First-principles data

Compound, Symmetry, Case, Functional, Remark, Result, observed
ordered Zn0.4Hg0.6S0.2Te0.8, Cm, -, DFT (PBEsol), -, average volume per atom 29.7 Å3/atom, -
Al3As2Sb, P3m1, -, DFT (LDA), -, elastic stiffness constant C13 36.38 GPa; elastic stiffness constant C33 133.4 GPa; elastic stiffness constant C44 32.00 GPa; ν_VRH 0.271; Vickers hardness (empirical model) 5.524 GPa; longitudinal sound velocity vl (polycrystalline) 5.386 km s⁻¹, -
GeSb, Fm-3m, -, SCAN+rVV10, -, average volume per atom 23.6 Å3/atom, -
LaCu2P2, I4/mmm, -, optB88-vdW, -, "near-Fermi-level density of states (DOS, window half-width ≈ 0.2 eV) 0.318 states/eV per atom", -
CaNi2Si2N, I4/mmm, -, hybrid DFT (HSE06), -, "near-Fermi-level density of states (DOS, window half-width ≈ 0.2 eV) 0.232 states/eV per atom; polycrystalline shear modulus in the Voigt-Reuss-Hill approximation 51.73 GPa; Hill Young's modulus EH 138.3 GPa; elastic stiffness constant C11 149.2 GPa; elastic stiffness constant C12 114.9 GPa; elastic stiffness constant C13 130.0 GPa", -
Pd2RhAl, P4/mmm, -, hybrid DFT (HSE06), -, Debye temperature derived from elastic moduli 349.2 K, -
BaRh2In, R-3m, -, DFT (PBEsol), -, E_f -0.28 eV per atom, -
YSc2AlO6, R3, -, DFT (LDA), -, reciprocal of the direction-averaged inverse hole effective mass 1.513 m₀, -
Ti2PtPdIn2, P-6m2, -, rSCAN, -, calculated electronic band gap 0.00 eV, -
CoPtGe, F-43m, -, DFT (PBEsol), without LO-TO splitting, highest-frequency Γ mode without LO–TO splitting 262 cm-1, -
chalcopyrite ZnSnN2, I-42d, at 5 GPa, DFT (PBEsol), -, minimum optical phonon frequency ω_min at the Γ point (imaginary modes negative) 135.0 cm-1, -
KRb2VO4, I-42m, at 2.5 GPa, DFT (r2SCAN), -, average volume per atom 19.2 Å3/atom, -
RuCuAl4, R-3m, -, MACE-MPA-0 (machine-learned potential), -, elastic stiffness constant C44 34.00 GPa; ν_VRH 0.328; longitudinal sound velocity vl (polycrystalline) 5.826 km s⁻¹; aggregate shear-wave velocity VS 2.950 km s⁻¹; Debye temperature derived from elastic moduli 385.2 K, -
Cd4Hg2Se2TeS3, C2, at 2 GPa, Stillinger-Weber (force field), -, average volume per atom 26.4 Å3/atom, -
MnGa2Se4, I-4, -2.4% biaxial strain in the (001) plane, B3LYP, -, maximum site-projected spin moment 4.497 μ_B; energy difference ΔE with respect to the unstrained lattice 4.591 meV atom⁻¹; average in-plane stress (tensile positive) -1.171 GPa, "unstrained MnGa2Se4 (I-4): ordered moment 4.8 μB (for Mn, neutron powder diffraction at 4.2 and 3 K)"
Hf2TiGeO8, C222, -, DFT (r2SCAN), -, "minimum optical phonon frequency ω_min at the Γ point (imaginary modes negative) 88.22 cm-1; ε∞ (isotropic average) 4.395; n_avg (long-wavelength limit, mean over directions) 2.096", -